First-principles data

Within HSE06 hybrid DFT, Ba1 F4 Ge1 (Amm2, No. 38) is found to have a calculated E_gap of 5.0 eV. Within revM11, α-WCl₆ (at 8 GPa) is found to have a calculated E_gap of 6.9 eV. Within DSH, Al3 N4 Sc1 (P3m1, No. 156) is found to have a calculated E_gap of 5.0 eV. Within r2SCAN meta-GGA, La4 O4 Se3 (Amm2, No. 38) ((010) plane strained biaxially by -2.4%, remaining dimensions unchanged) is found to have a calculated E_gap of 1.5 eV. Experiment gives unstrained La4 O4 Se3 (Amm2) a band gap of 1.9 eV (powder, diffuse reflectance). Within HSE06 hybrid DFT, In6N2P3As (P3m1) is found to have a calculated E_gap of 0.0 eV. Within r2SCAN meta-GGA, Ca2 F2 S1 (I4/mmm, No. 139) is found to have a calculated E_gap of 3.7 eV. Hg4 O2 S1 Te1 (Cm, No. 8) was studied in SOGGA, where its calculated E_gap equals 0.0 eV. Au1 Br1 Cs2 (Fm3̄m, No. 225) was studied in HSEsol, where its calculated E_gap equals 3.6 eV. C6 Ta2 V3 W1 (P4mm, No. 99) was studied in OFR2, where its calculated E_gap equals 0.0 eV. Mo1 Si1 W2 (P4₂/mmc, No. 131) was studied in LAK, where its calculated E_gap equals 0.0 eV. AlB2-type ScB2 (P6/mmm) (-0.8% biaxial strain in the (0001) plane) was studied in HSE06 hybrid DFT, where its calculated E_gap equals 0.0 eV. As measured, unstrained ScB2 (P6/mmm) has a band gap of 0 eV (a metal, no gap). Within DD-r²SCANH, N1 O1 Ta1 (C2/m, No. 12) ((100) in-plane biaxial strain of +1.2%) is found to have a calculated E_gap of 3.5 eV. Experimentally, unstrained N1 O1 Ta1 (C2/m) has a band gap of 2.03 eV (powder, optical). Sn3S4Se2 (P3m1) was studied in GW (G0W0@HSE06), where its calculated E_gap equals 1.9 eV. Within HISS+SOC, Ag1 Ta1 Zr1 (P4/nmm, No. 129) is found to have a calculated E_gap of 0.0 eV. Within DFT (PBEsol), Cu2 Ru1 W1 (I4/mmm, No. 139) is found to have a calculated E_gap of 0.0 eV. Within HISS, Cd1 Hg1 S2 (P3m1, No. 156) is found to have a calculated E_gap of 1.5 eV.